Simulation summary

Compound	Space group	Case	measured	Method	Remark	Result
Co3Pd	P63/mmc	spins ferromagnetic	-	PBEsol+SOC	-	density of electronic states g(E) within roughly 0.2 eV on either side of the Fermi level 0.722 states/eV per atom; maximum local spin moment 1.782 μB; maximum on-site orbital magnetic moment (absolute value) 0.077 μB
NbNi2Rh3Al2	P3m1	on the lattice of NbNi2Cu3Al2	-	MS-B86bl	-	density of electronic states g(E) within roughly 0.2 eV on either side of the Fermi level 0.665 states/eV per atom
NbRh2Al6	Fmmm	-	-	PBEsol	-	density of electronic states g(E) within roughly 0.2 eV on either side of the Fermi level 0.565 states/eV per atom
SnBeS2	R-3m	at 1.5 GPa	-	r2SCAN	-	density of electronic states g(E) within roughly 0.2 eV on either side of the Fermi level 0.144 states/eV per atom
trigonal Nb3CrAl2B2	P3m1	-	-	PBEsol+SOC	-	density of electronic states g(E) within roughly 0.2 eV on either side of the Fermi level 0.456 states/eV per atom
trigonal Sb2CuTe4	P3m1	lattice fixed to that of Sb2AgTe4	-	r2SCAN	-	density of electronic states g(E) within roughly 0.2 eV on either side of the Fermi level 0.450 states/eV per atom
orthorhombic Nb5VCoCu	Pmm2	-	-	OFR2	-	density of electronic states g(E) within roughly 0.2 eV on either side of the Fermi level 1.005 states/eV per atom
IrIn4	Im-3m	on the lattice of FeIn4	-	r2SCAN	-	density of electronic states g(E) within roughly 0.2 eV on either side of the Fermi level 0.711 states/eV per atom
Fe2AlB2 MAB phase	-	biaxially strained by +2.4% in the (001) plane	unstrained Fe2AlB2 (Cmmm): ordered moment 1.19 μB (powder, for Fe, 2 K, saturation magnetization per Fe atom)	LDA	-	density of electronic states g(E) within roughly 0.2 eV on either side of the Fermi level 0.768 states/eV per atom; spin polarization around the Fermi energy -0.68 %; maximum local spin moment 0.740 μB
PtAg6	R-3m	at 10 GPa	-	LDA	-	density of electronic states g(E) within roughly 0.2 eV on either side of the Fermi level 0.265 states/eV per atom
1T-SiTe2	P-3m1	+1.5% [11-20] uniaxial strain	-	LDA	-	density of electronic states g(E) within roughly 0.2 eV on either side of the Fermi level 0.467 states/eV per atom; average v_F 5.171 10⁵ m/s
LaYSbP	R3m	-	-	MS0	-	density of electronic states g(E) within roughly 0.2 eV on either side of the Fermi level 0.130 states/eV per atom
Nb2W3Pt	Cmmm	-	-	SG4	-	density of electronic states g(E) within roughly 0.2 eV on either side of the Fermi level 1.007 states/eV per atom
TiMnTe4	P-3m1	+1.5% biaxial strain in the (0001) plane	-	vdW-DF-cx	-	density of electronic states g(E) within roughly 0.2 eV on either side of the Fermi level 0.663 states/eV per atom; spin polarization around the Fermi energy -4.26 %; maximum local spin moment 3.042 μB
Mn2RuAuSb2	P-4m2	+1% uniaxial strain along [110]	-	LDA	-	density of electronic states g(E) within roughly 0.2 eV on either side of the Fermi level 0.455 states/eV per atom; spin polarization around the Fermi energy 76.91 %; maximum local spin moment 3.509 μB; E_strain 0.409 meV/atom; σ_uniaxial (tensile > 0) 0.687 GPa
orthorhombic NiAl3	Pmmm	biaxially strained by -1.6% in the (001) plane	-	PBEsol	-	density of electronic states g(E) within roughly 0.2 eV on either side of the Fermi level 0.376 states/eV per atom; average v_F 7.992 10⁵ m/s; direction-averaged in-plane stress σ_ip (positive for tension) -2.024 GPa
FeSi-type CrSi	-	biaxially strained by +1.5% in the (111) plane	-	BEEF-vdW	doubtful: the average over energy may be far from the value at the Fermi level itself, and can even change the other way	density of electronic states g(E) within roughly 0.2 eV on either side of the Fermi level 1.124 states/eV per atom
monoclinic VNi2Te6	C2/m	-	-	HSE06+D3(BJ)	-	density of electronic states g(E) within roughly 0.2 eV on either side of the Fermi level 0.256 states/eV per atom; spin polarization around the Fermi energy 29.73 %; maximum local spin moment 2.025 μB
orthorhombic Ba3Ge2Si2	Immm	biaxially strained by +0.75% in the (001) plane	-	r2SCAN	-	density of electronic states g(E) within roughly 0.2 eV on either side of the Fermi level 0.505 states/eV per atom; E_strain 0.730 meV/atom; direction-averaged in-plane stress σ_ip (positive for tension) 0.684 GPa
rhombohedral Nb2VN3	R32	+1.6% [1-100] uniaxial strain	-	optB88-vdW	-	density of electronic states g(E) within roughly 0.2 eV on either side of the Fermi level 0.149 states/eV per atom
tetragonal Nb4CrCuB4	P4/m	-	-	LDA	-	density of electronic states g(E) within roughly 0.2 eV on either side of the Fermi level 0.238 states/eV per atom
ikunolite (Bi4S3)	-	-	-	LAK	doubtful: it relaxed to a cell whose proportions differ from the given one's by over 8%	density of electronic states g(E) within roughly 0.2 eV on either side of the Fermi level 0.137 states/eV per atom
cubic CrMn3	Pm-3m	-	-	HSE06	-	density of electronic states g(E) within roughly 0.2 eV on either side of the Fermi level 0.549 states/eV per atom; average v_F 7.369 10⁵ m/s
hexagonal Ni7Sn	P-6m2	lattice fixed to that of Ni7Ge	-	PBEsol	-	density of electronic states g(E) within roughly 0.2 eV on either side of the Fermi level 1.508 states/eV per atom; spin polarization around the Fermi energy -53.60 %; maximum local spin moment 0.435 μB; E_MCA (positive: easy axis, negative: easy plane) -0.016 meV/atom; magnetocrystalline anisotropy constant K (K > 0 for an easy axis) -0.240 MJ/m³; element-resolved orbital moment for the most magnetic element 0.022 μB